Simulation summary

r²SCAN run on rhombohedral In1 Ir1 Ru1 Ti1 [R-3m, No. 166] finished: volume = 15 Å3/atom
r2SCAN+rVV10 run on monoclinic Br2 Pd1 Pt1 Se1 [Cm, No. 8] finished: net magnetization = 0.0 μB/atom
r²SCAN run on calcite-type scandium borate [R-3c, No. 167] finished: wave-like tunneling fraction of the lattice thermal conductivity at room temperature from the Boltzmann transport equation with r2SCAN = 2 %, highest-to-lowest directional ratio of lattice thermal conductivity κl at room temperature obtained by solving the BTE with r2SCAN force constants = 1.07, minimum principal component of κph(300 K) from the BTE at the r²SCAN level = 17.16 W m⁻¹ K⁻¹, average relative linewidth ⟨Γ/ω⟩ at room temperature from the r2SCAN phonon Boltzmann equation = 1.1 %, highest principal lattice thermal conductivity (LTC) at room temperature from an r2SCAN phonon BTE calculation = 18.33 W m⁻¹ K⁻¹, Λ50 at room temperature (phonon BTE, r2SCAN) = 33.0 nm
r2SCAN, with a core hole run on In4Ge3Se5I2 [P3m1], element: Ge finished: average Ge 3d5/2 binding energy (core-hole method) = 29.51 eV, site-to-site spread in Ge 3d5/2 binding energy (max − min) = 1.58 eV
r²SCAN run on tetragonal Ba1 Hf1 O6 Sr1 Ti1 [P4mm, No. 99] finished: computed smallest direct band-gap energy Eg,dir = 2.49 eV
HSE06 run on orthorhombic antimony(III) fluoride [Ama2, No. 40] finished: computed energy gap = 5.8 eV [experiment: optical gap 4.3 eV (UV-vis-NIR absorption edge)]
r²SCAN run on hexagonal Be1 P1 Zr1 [P6_3/mmc, No. 194] finished: net magnetization = 0.0 μB/atom
r²SCAN run on tetragonal ordered ZnTe0.25S0.75 [I-42m, No. 121] (remark: without LO-TO splitting) finished: maximum zone-center phonon frequency (no LO-TO splitting) = 311 1/cm
HSE06 run on orthorhombic K2 S3 Ti1 [Cmcm, No. 63] finished: volume = 27 Å3/atom
r²SCAN run on pyrite-type copper disulfide finished: density = 4.38 g cm⁻³, decomposition energy (negative if stable) = 5 meV per atom, cohesive energy of the solid = 3.45 eV atom⁻¹, density of states at the Fermi energy = 0.48 per eV per atom [experiment: density 4.24 g/cm³ (pyrite type)]
PBEsol run on tetragonal Co1 Cu1 Si4 [P4/mmm, No. 123] finished: E_form = -0.3 eV atom⁻¹
PBEsol run on orthorhombic ordered Ba0.5Sr0.5Pt [Pmma, No. 51] finished: net magnetization = 0.0 μB/atom